First-principles data

Crystal; Symmetry; System; Method; Remark; Result; observed
CaPdGa11; P-1; neutral Ga vacancy (12-fold site), 26-atom cell; PBEsol; -; density of states within about 0.4 eV of the Fermi level 0.362 states/eV per atom; -
Zr8C4O; P-4m2; Si substituting for C (site 3 of 3), 1 in 8; LDA; -; density of states within about 0.4 eV of the Fermi level 0.580 states/eV per atom; -
triclinic AgHgF6; #2; neutral F-site vacancy (VF) (site 2 of 3), 32-atom cell; PBEsol; doubtful: the average over energy may be far from the value at the Fermi level itself, and can even change the other way; density of states within about 0.4 eV of the Fermi level 0.257 states/eV per atom; -
Heusler NbCo2Al; #225; -; HSE06; -; "density of states within about 0.4 eV of the Fermi level 0.214 states/eV per atom; largest spin moment on one atom 1.383 μB"; ordered moment 0.67 μB (for Co)
tetragonal Ta4CoP; #97; -; r²SCAN-L; -; density of states within about 0.4 eV of the Fermi level 0.625 states/eV per atom; -
rhombohedral GeSi7; #166; As incorporated on the Ge sublattice (AsGe), under +0.8% of biaxial strain in the (0001) plane ({111} on the underlying cubic axes), 25% As; AM05; -; density of states within about 0.4 eV of the Fermi level 0.446 states/eV per atom; -
Hf4BN3; Pm-3m; neutral N interstitial, 32-atom cell; LDA; -; density of states within about 0.4 eV of the Fermi level 0.249 states/eV per atom; -
Mo2Co3RhCu2; C222; -; r2SCAN; -; "density of states within about 0.4 eV of the Fermi level 0.667 states/eV per atom; shear modulus (Hill average) 103.4 GPa; Young's modulus (Hill average) 273.8 GPa; energy of mixing from MoRh2Cu and MoCo2Cu in the I4/mmm structure 21.32 meV/atom; Poisson's ratio (Hill average) 0.324; longitudinal speed of sound in a polycrystal 6.229 km/s"; -
monoclinic Zr2Cu2Ga3; #11; neutral H in an interstitial position (H(i)), 28-atom cell; r²SCAN+SOC; doubtful: the average over energy may be far from the value at the Fermi level itself, and can even change the other way; density of states within about 0.4 eV of the Fermi level 0.292 states/eV per atom; -
hexagonal ZrTaAlC; #186; O incorporated on the C sublattice (OC), 25% O; AM05; -; density of states within about 0.4 eV of the Fermi level 0.324 states/eV per atom; -
Ag2Te2S; C2/m; -; SG4; -; density of states within about 0.4 eV of the Fermi level 0.388 states/eV per atom; -
tetragonal Lu4HfN4; #87; -; r2SCAN; -; density of states within about 0.4 eV of the Fermi level 0.341 states/eV per atom; -